Simulation summary

MgHfO3 [R3c] / PBE0 / energy of formation: -3.29 eV per atom
Nd4O4Se3 [Amm2] / r2SCAN+rVV10 / energy of formation: -3.06 eV per atom
orthorhombic Li₂O₆TeTi [Pnn2, #34] / HSE06 / energy of formation: -2.06 eV per atom
monoclinic AgCl₄Sb [P2/c, #13] / r2SCAN+rVV10 / energy of formation: -0.91 eV per atom
orthorhombic AgCsS₃Th [Cmcm, #63] / r2SCAN+rVV10 / energy of formation: -1.66 eV per atom
tetragonal B₂Rh₅Sc₂Zn [P4/mbm, #127] / r2SCAN / energy of formation: -0.89 eV per atom
Pb2PoTe [R-3m] / r2SCAN+rVV10 / energy of formation: -0.41 eV per atom
CuNiV4O12 [C2] / r2SCAN+U / energy of formation: -2.04 eV per atom
Mg3ZnSe4 [P-43m] / r2SCAN / energy of formation: -1.30 eV per atom
monoclinic In₂Sc₃Se₆ [C2/m, #12] / r2SCAN+rVV10 / energy of formation: -1.46 eV per atom
KSmMo2O8 [I-4] / r2SCAN / energy of formation: -2.62 eV per atom
hexagonal CeGa₃Pd₂ [P6/mmm, #191] / r2SCAN / energy of formation: -0.78 eV per atom
rhombohedral Gd₂H₄S [R3̄m, #166] / r2SCAN+rVV10 / energy of formation: -1.19 eV per atom
LuZn3GaO6 [R3m] / HSE06 / energy of formation: -2.11 eV per atom
fluorite-type NiSi₂ / PBEsol / energy of formation: -0.45 eV per atom [observed: formation enthalpy -87.7 kJ/mol, or -0.303 eV/atom]
GaZr3N2 [P63/mmc] / r2SCAN / energy of formation: -1.48 eV per atom
tetragonal BaBiLa [I4/mmm, #139] / PBEsol / energy of formation: -0.80 eV per atom
LiNbO3-type LiO₃Ta / PBE0 / energy of formation: -2.82 eV per atom [observed: formation enthalpy -1416 kJ/mol (rhombohedral, powder, 298 K, oxide melt solution calorimetry with thermochemical cycle)]
chalcopyrite BeGeP₂ / HSE06 / energy of formation: -0.35 eV per atom
LiNbO3-type O₃TiZn [R3c, #161] / vdW-DF3-opt2 / energy of formation: -2.56 eV per atom [observed: O3TiZn (R-3): formation enthalpy -309.1 kcal/mol (298 K)]
monoclinic Cr₂O₁₁Ta₂ [P2₁/m, #11] / r2SCAN+U / energy of formation: -2.34 eV per atom
orthorhombic CrCs₂CuS₄ [Fddd, #70] / r2SCAN / energy of formation: -1.02 eV per atom
SmPdHg [P-62m] / r2SCAN+rVV10 / energy of formation: -0.79 eV per atom
orthorhombic NbO₈V₃ [Amm2, #38] / r2SCAN+U / energy of formation: -2.64 eV per atom
monoclinic AlFe₆Ga₂ [C2/m, #12] / r2SCAN / energy of formation: -0.13 eV per atom
Ti5Re4Al [P4/mmm] / r2SCAN / energy of formation: -0.48 eV per atom
TiCr3Mn2B4 [Amm2] / r2SCAN / energy of formation: -0.42 eV per atom
orthorhombic CaVO3 [Pnma] / r2SCAN+U / energy of formation: -2.94 eV per atom
CaW2O6 [Pnma], no spin / r2SCANh / energy of formation: -2.48 eV per atom
stannite BeCu₂S₄Sn / HSE06 / energy of formation: -0.62 eV per atom
V4BeC2 [Cmcm] / r2SCAN / energy of formation: -0.50 eV per atom
rhombohedral Ba₈O₂₇Sb₁₀ [R3, #146] / r2SCAN / energy of formation: -2.08 eV per atom